vdW-DF run on Ga4S3Se3 (P2/m) (remark: doubtful) finished: density of states within about 0.2 eV of the Fermi level = 0.133 states/eV per atom
DFT (LDA) run on Sb2Se2Te, 2D sheet, -1.5% biaxial strain in its plane (remark: doubtful) finished: ionization energy = 5.37 eV
DFT-PBEsol run on ZrS2 (Pca21), +1.5% uniaxial strain along [100] finished: calculated band gap = 0.75 eV; vs expt.: unstrained ZrS2 (P-3m1): band gap 1.82 eV
DFT-PBE run on BiNbO4 (Cmmm) finished: formation energy = -1.93 eV/atom
DFT-PBEsol run on Zn3Mn (Pm-3m) (remark: not the ground state) finished: density = 8.046 g/cm³, mean distance to the nearest neighbour = 2.636 Å, lattice constant a = 3.728 Å, mean distance from the Zn site to its 12 nearest neighbours = 2.636 Å; vs expt.: a = 3.86 Å (α, L1_2, below 320 C)
DFT-PBE run on SnGeTe4, 2D sheet finished: density of states within about 0.2 eV of the Fermi level = 0.657 states/eV per atom
r²SCAN+rVV10 run on PbSiCSn (Pmm2) finished: density of states within about 0.2 eV of the Fermi level = 0.248 states/eV per atom, mean Fermi velocity = 9.467 10⁵ m/s
AM05 run on Ta2O5 (Cmmm), -3% biaxial strain in the (001) plane finished: calculated band gap = 2.14 eV; vs expt.: unstrained Ta2O5 (phase not stated): band gap 4.2 eV (300 K)
PET-MAD-S 1.6 (machine-learned potential) run on CuPt-ordered InGaP2 finished: lowest optical phonon at the zone centre (negative if imaginary) = 65.77 cm⁻¹
DFT-PBEsol run on calcite-type VBO3, +1.2% biaxial strain in the (0001) plane finished: density of states within about 0.2 eV of the Fermi level = 0.427 states/eV per atom, spin polarisation near the Fermi level = 100 %, largest spin moment on one atom = 1.570 μB, energy relative to the unstrained cell = 3.167 meV/atom, mean in-plane stress, positive in tension = 4.865 GPa
DFT-r2SCAN run on TiRuIrAl (P4mm), +3.6% biaxial strain in the (110) plane, other dimensions held finished: lowest optical phonon at the zone centre (negative if imaginary) = 116.9 cm⁻¹
r²SCAN+rVV10 run on Ge2Si5C5 (P3m1), at 2 GPa finished: density of states within about 0.4 eV of the Fermi level = 0.197 states/eV per atom
DFT-r2SCAN run on Co5Pt2Cu (P3m1) finished: density of states within about 0.2 eV of the Fermi level = 0.752 states/eV per atom, spin polarisation near the Fermi level = -62.10 %, largest spin moment on one atom = 2.061 μB
rigid-ion Morse (force field) run on MgZnO2 (P3m1), -1% biaxial strain in the (0001) plane finished: volume = 11.8 Å³/atom
PBE+U run on GdRh4Al2Ge4 (I-42m) finished: volume = 17.9 Å³/atom
MACE-MPA-0 (machine-learned potential) run on AlB2-type ScB2 (P6/mmm) (remark: without LO-TO splitting) finished: highest zone-center phonon frequency = 729 cm-1
DFT-r2SCAN run on Mg5HgS3Te3 (P3m1) finished: mean electron effective mass = 0.23 m_e
WC run on cubic SrZrO3 (Pm-3m) finished: volume = 14.0 Å³/atom; vs expt.: SrZrO3 (Pnma): volume 13.79 Å³/atom (diffraction)
PBE+D3 run on Al2O3 (R3m), +1.6% uniaxial strain along [0001] (remark: doubtful) finished: volume = 9.3 Å³/atom; vs expt.: unstrained Al2O3 (R-3c): volume 8.49 Å³/atom (298 K, diffraction)
rVV10 run on BN (P63/mmc), +2% biaxial strain in the (0001) plane (remark: doubtful) finished: lattice constant c = 6.711 Å; vs expt.: unstrained BN (hexagonal (layered), P63/mmc): a = 2.504, c = 6.661 Å
DFT-PBEsol run on Ba2SrTi3O9 (P4mm), +0.8% biaxial strain in the (001) plane finished: calculated smallest direct gap = 2.098 eV
AM05 run on HfZr2N3 (P-3m1) finished: density of states within about 0.2 eV of the Fermi level = 0.315 states/eV per atom
rev-vdW-DF2 run on tetragonal YOCl (P4/nmm), -1.5% biaxial strain in the (001) plane finished: mean electron effective mass = 0.55 m_e
SevenNet-0 (machine-learned potential) run on HfSi3O8 (P3) finished: volume = 19.0 Å³/atom